First-principles data

* monoclinic FePtPdNi in P2/m, monoclinic: PET-OMat-S (machine-learned potential) volume per atom 13.1 Å^3/atom
* orthorhombic ordered W₀.₇₅Mo₀.₂₅Se₂ in Pmm2, orthorhombic: rev-vdW-DF2 volume per atom 20.6 Å^3/atom
* zinc-blende indium mononitride: MACE-MPA-0 (machine-learned potential) volume per atom 16.2 Å^3/atom; vs measured: InN (P63mc): volume = 15.39 Å³/atom (diffraction)
* tetragonal VTaO₄ in P4̄m2, tetragonal, at 3 GPa: PET-OMat-S (machine-learned potential) volume per atom 10.2 Å^3/atom
* B1 sodium fluoride: PBE+D3(BJ) volume per atom 12.5 Å^3/atom; vs measured: volume = 12.44 Å³/atom (303 K, diffraction)
* cubic Li₃Zn in Fm3̄m, cubic: DFT-PBE volume per atom 16.5 Å^3/atom
* hexagonal Li₃As (trilithium arsenide) in P6/mmm, hexagonal: SevenNet-0 (machine-learned potential) volume per atom 21.8 Å^3/atom; vs measured: Li3As (P63/mmc): volume = 16.27 Å³/atom (diffraction)
* rhombohedral Mg₂AsCl in R3m, rhombohedral: PBE+D3 volume per atom 26.0 Å^3/atom
* cubic Cu (copper) in Fm3̄m, cubic: SCAN volume per atom 11.4 Å^3/atom; vs measured: volume = 11.50 Å³/atom (diffraction)
* ZrCS in C2/m: DFT-PBE volume per atom 15.1 Å^3/atom
* cubic Cu₂AuAl in Fm3̄m, cubic, at 5 GPa: PET-OMat-S (machine-learned potential) volume per atom 13.6 Å^3/atom
* cubic aluminium nitride in F4̄3m, cubic, +0.75% biaxial strain in the (111) plane: DFT-PBEsol volume per atom 10.6 Å^3/atom; vs measured: unstrained AlN (P63mc): volume = 10.43 Å³/atom (diffraction)
* trigonal SnTiMoSe₆ in P3m1, trigonal: rev-vdW-DF2 volume per atom 22.6 Å^3/atom
* cubic perovskite barium metastannate, +1.5% uniaxial strain along [110]: PET-OMat-S (machine-learned potential) volume per atom 14.8 Å^3/atom; vs measured: unstrained BaSnO3 (Pm-3m): volume = 13.87 Å³/atom (diffraction)
* rhombohedral ordered PbSe₀.₂₅Te₀.₇₅ in R3̄m, rhombohedral, -3% uniaxial strain along [11-20]: GFN1-xTB (tight binding) volume per atom 28.8 Å^3/atom
* tetragonal BaIr₂Bi₂ in I4/mmm, tetragonal: PET-MAD-S 1.6 (machine-learned potential) volume per atom 26.7 Å^3/atom